Computed values

According to GGA-PBEsol, ZrMoN₂ (#164) (+1.5% equibiaxial strain in (0001)) has an energy relative to the unstrained cell of 7.626 meV/atom and a mean in-plane stress, positive in tension of 7.684 GPa.
According to GGA-PBE, ordered Cd₀.₂Mg₀.₈S₀.₈Te₀.₂ (#160) (+1% equibiaxial strain in (0001)) has a strain normal to the (0001) plane of -0.793 %.
Measurements on Zn3P2 (P42/nmc) find a volume of 18.59 Å³/atom (diffraction). At the MACE-MPA-0 (machine-learned potential) level, Zn₃P₂ (#224) shows a volume of 18.6 Å³ per atom.
Measurements on SnO2 (P42/mnm) find an electron mass of 0.3 m_e (density-of-states). At the mBJ level, rutile SnO₂ shows a mean electron effective mass of 0.29 electron masses.
According to WC, InGa₃Al₂P₆ (#8) has a hole mass (harmonic mean over directions) of 0.310 m_e.
According to r²SCAN, NaLiNb2O6 (R3) (+1% biaxial strain in the (0001) plane) has a hole mass (harmonic mean over directions) of 2.631 m_e.
At the PET-MAD-S 1.6 (machine-learned potential) level, HfTi3Si2Ge2 (Pm) shows a volume of 16.0 Å³ per atom.
At the r²SCAN level, ordered Si₀.₅Ge₀.₅ (#8) shows a formation energy of 0.01 eV per atom.
At the r²SCAN level, Mg4PBr5 (P-62m) shows a volume of 28.2 Å³ per atom.
According to HSE06@PBE, RbBiSe₂ (#166) has a calculated band gap of 1.63 eV.
At the GGA-PBEsol level, ordered Zn₀.₅Cd₀.₅Ge₀.₅Si₀.₅O₃ (#146) (+3% axial strain in the [0001] direction) shows a mean electron effective mass of 0.25 electron masses.
In experiments on Li2AuGe (F-43m), the volume is 14.68 Å³/atom (diffraction). At the LAK level, Li2AuGe (F-43m) shows a volume of 15.2 Å³ per atom.
At the r²SCAN level, ordered SnZr₀.₅Ti₀.₅O₃ (#25) (remark: doubtful) shows a mean electron effective mass of 0.55 electron masses.
At the rigid-ion Morse (force field) level, cubic perovskite SrTiO₃ (+1.5% equibiaxial strain in (001)) shows a lowest optical phonon at the zone centre (negative if imaginary) of 162.0 cm⁻¹.
As measured, LiCl (Fm-3m) has a band gap of 9.4 eV. According to r²SCAN, B1 LiCl has a calculated smallest direct gap of 7.294 eV.
According to LDA (VWN), CoNi2Cu3 (Pmmm) has a net magnetic moment of 0.44 μB per atom.
At the vdW-DF-cx level, ordered ScGa₀.₅Al₀.₅O₃ (#8) shows a mean electron effective mass of 0.47 electron masses.
According to GGA-PBEsol, EuGaO₃ (#12) (-1.6% axial strain in the [100] direction) has a density of states within about 0.2 eV of the Fermi level of 0.886 states/eV per atom, a spin polarisation near the Fermi level of 100 %, a largest spin moment on one atom of 5.951 μB, an energy relative to the unstrained cell of 1.362 meV/atom and a uniaxial stress, positive in tension of -1.942 GPa.
According to GGA-PBEsol, WReO6 (Pmma) (+2% uniaxial strain along [100]) has a lattice constant a of 5.440 Å, a lattice constant b of 3.771 Å, a lattice constant c of 10.53 Å, a density of 7.165 g/cm³, a mean distance to the nearest neighbour of 1.881 Å and a shortest distance from W to its first shell of neighbours of 1.886 Å.
At the rSCAN level, L11 PtPd (remark: doubtful) shows a density of states within about 0.4 eV of the Fermi level of 1.535 states/eV per atom.
According to r2SCAN+D3(BJ)-ATM, B1 KF (+2% [001] uniaxial strain, lateral dimensions fixed) has an energy relative to the unstrained cell of 1.742 meV/atom and a uniaxial stress, positive in tension of 1.437 GPa.
As measured, unstrained CdSe (zincblende, F-43m) has a band gap of 1.7 eV (300 K). At the B3LYP level, zinc-blende CdSe (-1.5% axial strain in the [001] direction) shows a calculated smallest direct gap of 1.519 eV.
According to SevenNet-0+D3(BJ) (machine-learned potential), rock-salt GaN (#225) (-4.5% (001) biaxial strain, out-of-plane dimension fixed) has an energy relative to the unstrained cell of 78.01 meV/atom and a mean in-plane stress, positive in tension of -30.58 GPa.
At the r2SCAN+rVV10 level, Sr3ZrTi2O9 (P4/mmm) shows a calculated smallest direct gap of 2.509 eV.
At the LDA level, NbWS₄ (#8) (-1% equibiaxial strain in (100)) shows a density of states within about 0.2 eV of the Fermi level of 0.459 states/eV per atom.
At the GGA-PBEsol level, ordered Sr₀.₅Ca₀.₅TaO₃ (#44) (-3.6% (001) biaxial strain, out-of-plane dimension fixed) shows a calculated band gap of 0.00 eV.
In experiments on unstrained ZnSe (F-43m), the electronic permittivity is 5.7. In experiments on unstrained ZnSe (cubic, F-43m), the refractive index is 2.6 (single crystal, at 633 nm). At the GGA-PBE level, zinc-blende ZnSe (#216) (-3% equibiaxial strain in (001)) (remark: doubtful) shows a mean electronic relative permittivity of 7.378 and a long-wavelength refractive index (mean over directions) of 2.716.
At the vdW-DF-cx level, ordered K₀.₅Na₀.₅AlTe₂ (#97) shows a mean electron effective mass of 0.30 electron masses.
According to GGA-PBEsol, alpha-Ga2O3 (R-3c) has an energy relative to the C2/m structure of 8.68 meV/atom.
In the lab, unstrained ZnSnO3 (R-3) shows a band gap of 3.7 eV (powder, optical absorption). According to GGA-PBEsol, ZnSnO₃ (#155) (-1% equibiaxial strain in (0001)) has a calculated smallest direct gap of 1.226 eV.
According to LDA, orthorhombic NiGe (#62) (applied [001]–[100] shear of +1.5%) has a calculated band gap of 0.00 eV.
At the PET-OMat-S+D3(BJ) (machine-learned potential) level, ordered Zn₀.₅Cd₀.₅Bi₂O₆ (#6) (-0.8% equibiaxial strain in (100)) shows a volume of 14.0 Å³ per atom.